DFT results

MgZnBeTe3 in Cc by G0W0 from r2SCAN (with r2SCAN's spin-orbit coupling added) → calculated smallest direct gap from G0W0 with spin-orbit coupling 3.39 eV, calculated minimum direct gap minus fundamental gap from G0W0 with spin-orbit coupling 0.12 eV
Y$_{3}$Sb (yttrium antimonide) in P4$_{2}$/n by PBEsol → B$_{0}$ 60 GPa
VSeS in F-43m by r²SCAN → E$_{form}$ -0.91 eV per atom
Y7Cu16TiO32 in P1 by HSE06 → volume 10.7 A^3/atom
Ag$_{8}$MnIn$_{7}$Te$_{12}$Se$_{3}$I in P1 by r2SCAN+rVV10 → B$_{0}$ 43 GPa
CdSc$_{2}$Te$_{4}$ (cadmium scandium telluride) in Fd$\bar{3}$m by HSE06 → calculated minimum direct band gap 0.52 eV, calculated band gap with SOC 0.20 eV
intermetallic Zr$_{3}$Ru$_{4}$Bi in P4/mmm by r2SCAN+rVV10 → E$_{form}$ -0.46 eV per atom
Cs2MgCl4 in I4/mmm by r²SCAN → net spin moment 0.00 Bohr magnetons per atom
Zr$_{19}$TiSnSb$_{12}$N$_{3}$ in Cm by r²SCAN → E$_{form}$ -0.95 eV per atom
Na$_{2}$LaAcO$_{2}$N$_{2}$H$_{2}$ in P$\bar{3}$m1 by r²SCAN → net spin moment 0.00 Bohr magnetons per atom
Ta$_{8}$Pt$_{2}$C$_{7}$ (tantalum platinum carbide) in P$\bar{3}$m1, (0001)-oriented surface by RPBE → RPBE molecular adsorption energy of H$_{2}$O -0.08 eV
alpha-platinum(IV) oxide (0001) in P$\bar{3}$m1 by r2SCAN+rVV10 → ionization energy 7.22 eV
Ag$_{2}$GeS$_{3}$ in Cc by HSEsol → calculated E$_{gap}$ 2.02 eV; vs lab value: Ag2GeS3 (Cmc21): optical gap = 2.04 eV (extrapolated as for an indirect gap, at an unstated temperature, by diffuse reflectance, on a polycrystalline sample)
MgZnGaBr7 in Cc by a hybrid's calculation of manganese's light (HSE06 ΔSCF on r2SCAN+U's structure, scaled to measurement) → Mn²⁺ emission energy 1.97 eV
LuHf$_{2}$ZrN$_{5}$ (lutetium hafnium zirconium nitride) in Cm, (010)-oriented surface by r²SCAN → specific surface energy 1.55 J/m2
ordered AgIn$_{0.5}$Al$_{0.5}$O$_{2}$ in P$\bar{3}$m1 by DD-RSH-CAM with spin-orbit coupling → calculated energy by which the lowest direct gap exceeds the band gap with the DD-RSH-CAM functional 0.98 eV
Y4N3F3 in R32, no spin by r²SCAN → ρ$_{calc}$ 4.77 g/cm3, atomisation energy per atom 6.09 eV per atom
ordered In$_{0.8}$Al$_{0.2}$N in Cm by r²SCAN → B$_{0}$ 152 GPa
ordered Hf$_{0.5}$Zr$_{0.5}$CuGe$_{0.5}$Si$_{0.5}$ in I4mm by r²SCAN → net spin moment 0.00 Bohr magnetons per atom
Cr$_{4}$GaB$_{4}$ (chromium gallium boride) in Pmmn, (001)-oriented surface by RPBE → RPBE adsorption energy of H -0.29 eV, RPBE adsorption energy of S -0.87 eV, RPBE adsorption energy of H relative to that of S 0.59 eV
Li$_{31}$MnO$_{8}$SCl$_{15}$ in P4mm by r²SCAN → G-modulus 27 GPa, Young modulus 68 GPa
intermetallic Sc$_{2}$AgZn (331) in Fm$\bar{3}$m by r²SCAN → specific surface energy 1.43 J/m2
YTe3 in Cmcm by r2SCAN+D4 → G-modulus 24 GPa, Young modulus 60 GPa
Ba$_{3}$(O$_{2}$)$_{4}$ in C2/m by r²SCAN → percentage area of the main crystallographic form in the equilibrium habit 81 %, elongation of the equilibrium morphology 1.05
2H-tungsten diselenide by the study of doping limits (r2SCAN+rVV10, against HSE06's band edges) → E$_{C}$ − E$_{F}$ at the n-type doping limit -1.04 eV, p-type Fermi-level pinning energy above the valence-band maximum -2.03 eV, lower of the two doping limits, each measured into the gap from its band edge -2.03 eV
LiBiO$_{2}$(OH)$_{2}$ in P2$_{1}$/c by r2SCAN+D4 → volume 9.3 A^3/atom
thortveitite-type indium disilicate by r2SCAN+rVV10 → volume 11.9 A^3/atom; vs lab value: volume = 11.89 Å³/atom (300 K, diffraction)
intermetallic TiAl$_{2}$ in Immm by r²SCAN → net spin moment 0.00 Bohr magnetons per atom
KCa$_{2}$La$_{2}$Fe$_{2}$TiSbO$_{12}$ in P$\bar{1}$ by r²SCAN → mean sound velocity (Debye average) 3.38 km/s, highest acoustic velocity v$_{max}$ over all propagation directions 5.97 km/s, minimum acoustic velocity v$_{min}$ over all propagation directions 2.69 km/s, characteristic acoustic impedance of the polycrystalline material 26.1 MRayl, minimum lattice thermal conductivity at room temperature (Cahill model) 0.98 W/m·K
nickel orthotitanate (Ni$_{2}$TiO$_{4}$) in Fd$\bar{3}$m by r2SCAN+U → G-modulus 75 GPa, Young modulus 199 GPa
In$_{3}$W$_{4}$Se$_{11}$ (indium tungsten selenide) in P321, (0001)-oriented surface by r2SCAN+rVV10 → specific surface energy 0.19 J/m2
Ni$_{6}$In$_{2}$O$_{9}$ (nickel indium oxide) in R$\bar{3}$ by r2SCAN+U → G-modulus 86 GPa, Young modulus 222 GPa